Simulation summary

compound & space group & case & method & remark & result & measured \\
\hline
rhombohedral ordered Mg$_{0.5}$Zn$_{0.5}$O (11-20) surface & No. 166 & 7.5 Å film & DFT (PBEsol) & - & surface formation energy 1.9 J/m2 & - \\
GaAl4P5 & I-4 & (100) surface, 8.7 Å film & r2SCAN meta-GGA & - & ionization energy 5.8 eV & - \\
ordered SnS$_{1.5}$Se$_{0.5}$ & - & 2D slab & DFT-LDA & - & ionization energy 6.3 eV & - \\
1T-HfSe$_2$ & - & substitutional niobium impurity at the hafnium site, 1 in 9 & PBE+D3(BJ) & - & lattice constant a 3.681 Å; lattice parameter c 6.077 Å; average of the 6 shortest interatomic distances from the doping site 2.620 Å; per-atom volume change ΔV/V$_0$ -2.178 % & - \\
orthorhombic CrSr$_2$O$_4$Cl & No. 57 & - & r²SCAN+rVV10 & - & calculated width of the largest electronic gap close to E$_F$ 2.171 eV; calculated E$_{LUMO}$ − E$_{HOMO}$ 0.335 eV & - \\
wurtzite ZnSe (10-10) surface & No. 186 & 13.8 Å film & HSEsol & - & E$_{vac}$ − E$_{CBM}$ 3.7 eV & ZnSe (cubic, F-43m): electron affinity 4.09 eV \\
GaAlO3 & Cm & neutral Al-on-Ga antisite (4-fold site), 30-atom cell, from the pure elements & DFT-LDA & doubtful: it includes the strain energy of another functional's geometry & ΔE$_f$ -2.8 eV & - \\
VFeCoAl & F-43m & (110) surface, 4.0 Å film & DFT-LDA & - & E$_{vac}$ − E$_F$ 4.9 eV & - \\
CsKBr2 & R-3m & (11-20) surface, 5.0 Å film & SCAN & doubtful: it includes the strain energy of another functional's geometry & surface formation energy 0.2 J/m2 & - \\
monoclinic ordered PtGe$_{0.5}$Si$_{0.5}$ & No. 11 & - & MACE-MPA-0 (machine-learned potential) & without LO-TO splitting & top zone-centre optical mode 352 1/cm & - \\
tetragonal ordered Hf$_{0.75}$Zr$_{0.25}$O$_2$ & No. 111 & neutral oxygen-site vacancy (next to 2 Hf), 24-atom cell, from the pure elements & DFT (PBEsol) & doubtful: it includes the strain energy of another functional's geometry & ΔE$_f$ 6.5 eV & - \\
rhombohedral AlGaNP (11-20) surface & No. 160 & 8.7 Å film & PBE+D4 & - & ionization energy 4.7 eV & - \\
Ge2TeSe & - & sheet & r2SCAN meta-GGA & doubtful: it includes the strain energy of another functional's geometry & formation energy from the elements 0.0 eV/atom & - \\
rutile TiO2 & P42/mnm & (100) surface, 11.5 Å film & HSEsol & - & ionization energy 8.7 eV & TiO2 (P42/mnm): ionisation energy 8.2 eV ((110) face) \\
monoclinic ordered Cd$_{0.5}$Mg$_{0.25}$Zn$_{0.25}$S$_{0.75}$Te$_{0.25}$ & No. 6 & - & DFT (PBEsol) & doubtful & orientationally averaged electronic relative permittivity ε$_r$,∞ 6.213; n$_{avg}$ (long-wavelength limit, mean over directions) 2.493 & - \\
LaIrGe & I41md & Cd substituting for Ir, 1 in 10 & DFT (PBEsol) & - & substitution energy 0.8 eV & - \\
trigonal AlNbTiC & No. 164 & - & DFT (PBEsol) & - & lattice constant a 3.064 Å; lattice parameter c 13.77 Å; density 5.331 g/cm3; average nearest-neighbor distance 2.313 Å; separation of the closest pair of atoms 2.100 Å & - \\
ZrTiSi2 & Pmn21 & (100) surface, 3.7 Å film & DFT-LDA & doubtful: it includes the strain energy of another functional's geometry & surface formation energy 2.2 J/m2 & - \\
monoclinic La$_2$O$_3$ & No. 12 & substitutional chlorine impurity at the oxygen site (12-fold site), under -4.5% of biaxial strain in the (11-20) plane, 1 in 15 & DFT (PBEsol) & - & lattice constant a 6.459 Å; unit cell dimension b 4.210 Å; lattice parameter c 5.764 Å; average of the 12 shortest interatomic distances from the doping site 2.937 Å; per-atom volume change ΔV/V$_0$ 2.684 % & - \\
BiSbSTe2 & R3m & sheet, 3 layers & PBE+D3(BJ) & - & average nearest-neighbor distance 2.940 Å; separation of the outermost nuclei along the surface normal 26.70 Å; average spacing between neighboring layers 9.745 Å & - \\
cubic Ag$_3$GaMg$_8$Li$_4$ & No. 221 & - & PET-MAD-S 1.6 (machine-learned potential) & - & mean atomic volume 18 Å^3/atom & - \\
Al5PAs4 & Cm & - & PET-MAD-S 1.6 (machine-learned potential) & - & mean atomic volume 22 Å^3/atom & - \\
orthorhombic Ru$_2$RbGe$_2$ (010) surface & No. 70 & 5.3 Å film & optB88-vdW & doubtful: it includes the strain energy of another functional's geometry & surface formation energy 1.2 J/m2 & - \\
trigonal Sn$_2$GeSeTe$_2$ & No. 156 & substitutional sulfur impurity at the tellurium site (6-fold site), 1 in 8 & r2SCAN meta-GGA & - & lattice constant a 4.259 Å; lattice parameter c 11.20 Å; average of the 6 shortest interatomic distances from the doping site 3.110 Å; per-atom volume change ΔV/V$_0$ -1.491 % & - \\
PtPdSi2 & Pmn21 & - & DFT (PBEsol) & - & lowest zone-centre optic mode frequency (negative when imaginary) 62.56 1/cm & - \\
YCI & - & 2D slab & DFT (PBEsol) & - & E$_{vac}$ − E$_F$ 4.5 eV & - \\
TaW2MoS8 & Pmm2 & Cl substituting for S (next to 2 Ta and 1 W), 1 in 16 & r²SCAN+D3(BJ) & - & lattice constant a 3.201 Å; unit cell dimension b 12.31 Å; lattice parameter c 5.554 Å; average of the 3 shortest interatomic distances from the doping site 2.494 Å; per-atom volume change ΔV/V$_0$ -0.064 % & - \\
cubic AlRu (001) surface & No. 198 & 4.8 Å film & DFT-LDA & - & E$_{vac}$ − E$_F$ 4.5 eV & - \\
Ru2GeSi & P21 & - & DFT (PBE) & doubtful: it includes the strain energy of another functional's geometry & formation energy from the elements -0.4 eV/atom & - \\
fcc Pt (001) surface & - & 3.9 Å film & r²SCAN+SOC & - & surface formation energy 2.1 J/m2 & Pt (Fm-3m): mean surface energy 2.28 J/m² (solid at melting point) \\
hexagonal GaCo$_3$Ti$_2$ & No. 194 & - & SevenNet-0 (machine-learned potential) & - & formation energy from the elements -0.4 eV/atom & - \\
Sn$_2$HfSTe$_4$Se & - & 2D slab & DFT (PBE) & doubtful & E$_{vac}$ − E$_F$ 5.0 eV & - \\